ordered CoSb0.5As0.5 [No. 51] / r2SCAN / resistivity × MFP, worst axis 24.2 ×10⁻¹⁶ Ω m²
Mg4IrPd3 [P4/mmm] / r2SCAN / interband imaginary permittivity ε″ at 3 eV 7.5 / interband imaginary permittivity ε″ at 5 eV 4.7
Zn2Cu5Mg [No. 71] / r2SCAN / formation energy per atom -0.03 eV per atom
BaCeCl5 [C2/c] / r2SCAN+U shifted to the HSE06 gap / E_onset (direct absorption, α = 1/μm) 6.06 eV / calculated onset energy in excess of the band gap Eg 1.45 eV / E_onset (direct absorption, α = 10/μm) 7.20 eV / direct absorption coefficient at 589 nm 0.00 per μm / maximum theoretical PV efficiency for a 0.5-micrometer-thick absorber (direct absorption only) 0.0 %
GaSc6Te5 [No. 12] / r2SCAN+rVV10 / ħω_p (intraband, unscreened) 3.39 eV / minimum unscreened plasma energy over polarizations 3.20 eV / lowest plasmon energy ħω_pl 16.53 eV / solar absorptance αs (opaque) 61 % / luminous transmittance of a 10 nm thick film 48 % / width of the hyperbolic frequency range 0.00 eV
ZnRu2P [No. 63] / r2SCAN / Ru 4d PDOS at EF (states/eV/Ru atom) 0.75 / Zn 3d PDOS at EF (states/eV/Zn atom) 0.016 / P 3p PDOS at EF (states/eV/P atom) 0.092
PbRaTeO6 [No. 149] / r2SCAN / formation energy per atom -1.62 eV per atom
AlBaSi [No. 194] / r2SCAN / modulus of rigidity 40.7 GPa / modulus of elasticity in tension 96.9 GPa / transverse contraction ratio 0.19 / theoretical density 3.82 g/cm3 / inverse volume compressibility 50.8 GPa / A^U 0.14
CrI2 (chromium diiodide) [No. 36] / r2SCAN+U+rVV10 / volume 33.7 A^3/atom; vs measured: volume = 33.43 Å³/atom (diffraction)
Sc3FeGa5 [Amm2] / r2SCAN / formation energy per atom -0.55 eV per atom
CeVO3 (cerium(III) vanadium(III) oxide) [No. 14] / r2SCAN+U / elastic constant C44 96.5 GPa / elastic constant C55 91.8 GPa / elastic constant C66 80.8 GPa / elastic constant C15 7.6 GPa / elastic constant C25 -5.5 GPa / elastic constant C35 1.8 GPa
Sc4SiSe2S [No. 10] / r2SCAN / reflectivity for light of wavelength 450 nm 30 % / reflectivity for light of wavelength 550 nm 38 % / reflectivity for light of wavelength 633 nm 34 % / reflectivity for light of wavelength 650 nm 34 %